DFT results

PBE+U run on olivine-type lithium cobalt(II) phosphate finished: largest spin moment on one atom = 2.750 μB; vs experiment: ordered moment = 3.54 μB (for Co, at a low temperature, by neutron diffraction, on a single crystal)
SevenNet-0 (machine-learned potential) run on Al3BP2As2 (Pmm2) finished: bulk modulus = 84 GPa
SCAN run on Mn2STe (R-3m) (remark: doubtful) finished: density of states within about 0.2 eV of the Fermi level = 0.087 states/eV per atom
vdW-DF-C09 run on rhombohedral InSb₃S₆ (#160) finished: volume = 23.3 Å³/atom
SevenNet-0 (machine-learned potential) run on tetragonal La₆MgInC₂ (#123) finished: energy of formation = -0.27 eV/atom
MACE-MPA-0 (machine-learned potential) run on Cu2SiO4 (I41/amd), -1.5% uniaxial strain along [001] (remark: doubtful: it relaxed to a cell whose proportions differ from the given one's by over 8%) finished: energy relative to the unstrained cell = 0.251 meV/atom, uniaxial stress, positive in tension = -0.476 GPa
PW91 run on hexagonal ferrous selenide (#194) finished: net moment = 1.17 μB/atom
PBE+D3 run on cubic LiAg₂Sb (#225) (remark: without LO-TO splitting) finished: top optical phonon = 233 cm-1